r2SCAN+rVV10 gives MgBe2Br6 (space group C2/m) (remark: without LO-TO splitting) a highest optical phonon frequency at Γ of 547 1/cm. r2SCAN+D4 gives AgNH3Br (space group P2_1/m) (remark: without LO-TO splitting) a highest optical phonon frequency at Γ of 3502 1/cm. DFT-HSE06 predicts that monoclinic disodium carbonate (remark: without LO-TO splitting) has a highest optical phonon frequency at Γ of 1492 1/cm. In the lab, Na2CO3 (C2/m) shows a highest zone-centre phonon of 1425 cm⁻¹ (film, 80 K, infrared absorption). DFT-r2SCAN predicts that RuBiTe (space group P2_1/c) (remark: without LO-TO splitting) has a highest optical phonon frequency at Γ of 244 1/cm. r2SCAN+D4 predicts that P2Te4O13 (space group P2_1/c) (remark: without LO-TO splitting) has a highest optical phonon frequency at Γ of 1185 1/cm. DFT-r2SCAN gives GeF2 (space group P212121) (remark: without LO-TO splitting) a highest optical phonon frequency at Γ of 537 1/cm. DFT-r2SCAN predicts that Bi3LiO4Br2 (space group Amm2) (remark: without LO-TO splitting) has a highest optical phonon frequency at Γ of 552 1/cm. DFT-r2SCAN gives AuLaO2 (space group P6_3/mmc) (remark: without LO-TO splitting) a highest optical phonon frequency at Γ of 655 1/cm. DFT-r2SCAN gives nitrate of potash (space group P6_3/mmc) (remark: without LO-TO splitting) a highest optical phonon frequency at Γ of 1411 1/cm. r2SCAN+rVV10 predicts that TlNi2S3 (space group R-3m) (remark: without LO-TO splitting) has a highest optical phonon frequency at Γ of 380 1/cm. DFT-PBEsol gives Na2Ti5O11 (space group C2/m) (remark: without LO-TO splitting) a highest optical phonon frequency at Γ of 956 1/cm. DFT-r2SCAN gives Al3Ga3Ca4O13 (space group P-43n) (remark: without LO-TO splitting) a highest optical phonon frequency at Γ of 852 1/cm. r2SCAN+D4 predicts that ScOAt (space group Pmmn) (remark: without LO-TO splitting) has a highest optical phonon frequency at Γ of 532 1/cm. DFT-r2SCAN gives ScAgS2 (space group R3m) (remark: without LO-TO splitting) a highest optical phonon frequency at Γ of 367 1/cm. DFT-PBE gives copper tantalum telluride (space group P-43m) (remark: without LO-TO splitting) a highest optical phonon frequency at Γ of 217 1/cm. DFT-r2SCAN gives ThGeO4 (space group I41/amd) (remark: without LO-TO splitting) a highest optical phonon frequency at Γ of 827 1/cm.